Calculated properties

| compound | space group | system | theory | remark | result | observed |
|---|---|---|---|---|---|---|
| Cs2 O3 Sn2 | No. 62 | - | HSEsol | - | cell volume per atom 27 Å³ per atom | volume = 26.63 Å³/atom (diffraction) |
| Co2 F7 | No. 2 | - | r2SCAN+U | - | formation energy from the elements -1.8 eV/atom | - |
| Cl6 Mg1 Ni2 | No. 43 | - | PBE | - | calculated minimum direct band gap 1.16 eV | - |
| Bi3InTe6 | R3m | - | r2SCAN+rVV10 | - | net magnetic moment μ 0.0 μB/atom | - |
| Al1 Sc2 Zr1 | No. 139 | - | r2SCAN | - | net magnetic moment μ 0.0 μB/atom | - |
| I2 La1 | No. 164 | no spin | r2SCAN+rVV10 | - | cell volume per atom 40 Å³ per atom | I2 La1 (I4/mmm): volume = 35.81 Å³/atom (diffraction) |
| In3GaBr4 | Pmma | - | r2SCAN+rVV10 | - | mass per unit volume 4.95 g cm⁻³; decomposition energy (negative if stable) 26 meV/atom; cohesive energy (E_coh) 2.81 eV/atom | - |
| Co1 O2 Rb1 | No. 15 | - | r2SCAN+U | - | calculated minimum direct band gap 1.77 eV | - |
| Al1 Ga1 Sc4 | No. 187 | - | PBE | - | formation energy from the elements -0.4 eV/atom | - |
| Heusler Fe2TiGe | - | - | PBE | - | formation energy from the elements -0.5 eV/atom | - |
| Al1 As1 O3 | No. 148 | - | r2SCAN+rVV10 | - | mass per unit volume 4.04 g cm⁻³; decomposition energy (negative if stable) 0 meV/atom; cohesive energy (E_coh) 5.41 eV/atom | - |
| Ba1 Co2 O4 | No. 5 | - | r2SCAN+U | - | net magnetic moment μ 0.0 μB/atom | - |
| RbCdBr3 | P63/mmc | - | HSE06 | - | net magnetic moment μ 0.0 μB/atom | - |
| SbCl3·H2O | No. 11 | - | r2SCAN+D4 | - | net magnetic moment μ 0.0 μB/atom | - |
| VO2(M1) | P21/c | - | PBE | - | mass per unit volume 4.62 g cm⁻³; decomposition energy (negative if stable) 27 meV/atom; cohesive energy (E_coh) 6.22 eV/atom; DOS at the Fermi level 0.44 per eV per atom | density = 4.65 g/cm³ (specific gravity), cohesive energy = 5.96 eV per atom (heats of formation) |
| La2Rh2Te | P63/mmc | - | r2SCAN | - | formation energy from the elements -1.2 eV/atom | - |
| Cl6 Cu1 Mn1 W1 | No. 143 | - | r2SCAN+U | the magnetic order is undecided | highest magnetic moment on any atom 4.44 μ_B; magnetisation μ0M 0.11 T; energy of the lowest non-ferromagnetic order relative to the ferromagnetic state -7 meV per magnetic atom | - |
| antiperovskite Mn3IrN | - | - | r2SCAN | - | formation energy from the elements -0.5 eV/atom | - |
| Gd1 La1 Li1 Te3 | No. 63 | - | PBE | - | mass per unit volume 6.27 g cm⁻³; decomposition energy (negative if stable) 32 meV/atom; cohesive energy (E_coh) 4.18 eV/atom; DOS at the Fermi level 1.03 per eV per atom | - |
| Ba2 Bi1 O6 Sc1 | No. 12 | - | PBE | - | formation energy from the elements -2.4 eV/atom | - |
| LaInS2 | R-3m | - | HSE06 | - | calculated minimum direct band gap 2.56 eV | - |
| Ca2 O4 Ti1 | No. 62 | - | r2SCANh | - | net magnetic moment μ 0.0 μB/atom | - |
| Co1 Fe1 Ge1 V1 | No. 216 | - | r2SCAN | - | net magnetic moment μ 0.5 μB/atom | Co1 Fe1 Ge1 V1 (alloy, Im-3m): saturation moment per atom = 0.4481 μB (100 K, magnetization isotherm to 3 T) |
| F6 Hf1 K2 | No. 63 | - | r2SCAN+rVV10 | - | cell volume per atom 14 Å³ per atom | - |